Simulation summary

- Cs₂TlYF₆ in Fm-3m: DFT-HSE06 calculated band gap 6.00 eV
- Mg₃WN₄ in Pmn2₁: DFT-HSE06 calculated band gap 4.83 eV
- ScRu2Bi in Fm-3m: DFT-HSE06 calculated band gap 0.00 eV
- Y₃Si₅ON₉ in Pbcm: DFT-r2SCAN calculated band gap 2.98 eV; vs experiment: band gap 4.0 eV (powder)
- Mn3Sb2O4I4 in Cmce: r2SCAN+U+rVV10 calculated band gap 2.24 eV
- RuBrCl₂ in Ama2: DFT-HSE06 calculated band gap 0.00 eV
- CeHCl₅ in C2/c: DFT-HSE06 calculated band gap 2.91 eV
- Na₃LaPa₂Te₆ in C2/m: DFT-HSE06 calculated band gap 0.00 eV
- rubidium lithium sulfate in P2₁/c: DFT-HSE06 calculated band gap 7.22 eV
- Tb₂GeNbN₅ in Cmc2₁: DFT-r2SCAN (remark: 4f levels left out) calculated band gap 0.56 eV
- V4O3F9 in P1: DFT-HSE06 calculated band gap 2.30 eV
- MgPd₂PtO₆ in Cmmm: DFT-HSE06 calculated band gap 0.48 eV
- Ca₂Co₂Ir₃B₄ in Fmmm: DFT-r2SCAN calculated band gap 0.00 eV
- SnOF₂ in P2₁: DFT-r2SCAN calculated band gap 2.04 eV
- Co₃Ni in Pm-3m: DFT-r2SCAN calculated band gap 0.00 eV
- NaAsP₂O₈ in C2/m: DFT-r2SCAN calculated band gap 3.34 eV
- La₂TaVN₅ in P2₁: DFT-HSE06 calculated band gap 0.15 eV
- Cs3AgCd2F9 in P-3m1: DFT-HSE06 calculated band gap 1.13 eV
- YAuS₂ in C2/c: DFT-HSE06 calculated band gap 2.30 eV
- Li₃Lu(BO₃)₂ in P2₁/c: DFT-HSE06 calculated band gap 6.59 eV
- AuGeF₆ in P-1: DFT-HSE06 calculated band gap 3.18 eV
- RbTlSbF5 in Cmcm: DFT-r2SCAN calculated band gap 4.64 eV
- NaLi₂Sb in Fm-3m: DFT-r2SCAN calculated band gap 1.19 eV
- CsYZnSe₃ in Cmcm: DFT-HSE06 calculated band gap 3.05 eV; vs experiment: band gap 2.29 eV (orthorhombic, single crystal, (001) face)
- RbTl₅Br₆ in C2/m: DFT-HSE06 calculated band gap 3.25 eV
- NbC₂H₆SeCl₅ in Cmc2₁: DFT-HSE06 calculated band gap 2.59 eV
- KTlPbO₂ in C2/m: DFT-HSE06 calculated band gap 1.90 eV
- AgPuTe2 in P-421m: r2SCAN+rVV10 calculated band gap 0.43 eV
- Cu₂ZnSnSe₃S in Cm: DFT-HSE06 calculated band gap 0.72 eV; vs experiment: Cu2ZnSn(S0.25Se0.75)4 (alloy, kesterite, I-4): optical gap 1.1 eV (film, solar cell absorber, S/(S+Se) ratio by EDS, external quantum efficiency)
- CsKUCl₆ in P-31c: DFT-HSE06 calculated band gap 3.33 eV
- Hf3Ni2Si4 in C2/m: DFT-r2SCAN calculated band gap 0.00 eV
- C₁₂H₁₅ClN₂O₂S in P-1: DFT-HSE06 calculated band gap 4.70 eV